PBEsol gives In3AlAs4 (space group P-4m2) (remark: without LO-TO splitting) a highest phonon wavenumber at q = 0 (without LO–TO splitting) of 339 cm^-1. Experiment gives MnO2 (lambda, delithiated spinel, Fd-3m) at ambient pressure a highest zone-centre phonon of 640 cm⁻¹ (powder, ex situ Raman mapping). PBEsol gives MnO2 (space group Pnnm) (under an applied pressure of 4.5 GPa) (remark: without LO-TO splitting) a highest phonon wavenumber at q = 0 (without LO–TO splitting) of 764 cm^-1. PBEsol predicts that Al2SSe2 (space group Imm2) (remark: without LO-TO splitting) has a highest phonon wavenumber at q = 0 (without LO–TO splitting) of 477 cm^-1. r2SCAN gives InN6Sc3Y2 (space group P3m1) (remark: without LO-TO splitting) a highest phonon wavenumber at q = 0 (without LO–TO splitting) of 625 cm^-1. PBEsol gives Ru3Zn (space group P-6m2) (+2% biaxial strain in the (10-10) plane, other dimensions held) (remark: without LO-TO splitting) a highest phonon wavenumber at q = 0 (without LO–TO splitting) of 261 cm^-1. SOGGA11 gives CuNV3 (space group Pm-3m) (constrained to the Co3CuN lattice) (remark: without LO-TO splitting) a highest phonon wavenumber at q = 0 (without LO–TO splitting) of 868 cm^-1. PET-OMat-S (machine-learned potential) gives Co2Mo (space group Immm) (remark: without LO-TO splitting) a highest phonon wavenumber at q = 0 (without LO–TO splitting) of 216 cm^-1. LDA predicts that AlPd3 (space group Pm-3m) (remark: without LO-TO splitting) has a highest phonon wavenumber at q = 0 (without LO–TO splitting) of 247 cm^-1. When F2Mg (P42/mnm) at ambient pressure is measured, the highest zone-centre phonon is 515 cm⁻¹ (polarized Raman scattering at room temperature). PBEsol gives pyrite-type F2Mg (under an applied pressure of 2 GPa) (remark: without LO-TO splitting) a highest phonon wavenumber at q = 0 (without LO–TO splitting) of 470 cm^-1. PET-OMAD-S (machine-learned potential) gives Cd4Hg2STe5 (space group P3m1) (-1% biaxial strain in the (0001) plane) (remark: without LO-TO splitting) a highest phonon wavenumber at q = 0 (without LO–TO splitting) of 262 cm^-1. PET-OMat-S (machine-learned potential) predicts that GaRuZr (space group Imma) (remark: without LO-TO splitting) has a highest phonon wavenumber at q = 0 (without LO–TO splitting) of 318 cm^-1. PET-OMat-S (machine-learned potential) predicts that N5Nb3RuTa (space group P3m1) (remark: without LO-TO splitting) has a highest phonon wavenumber at q = 0 (without LO–TO splitting) of 645 cm^-1.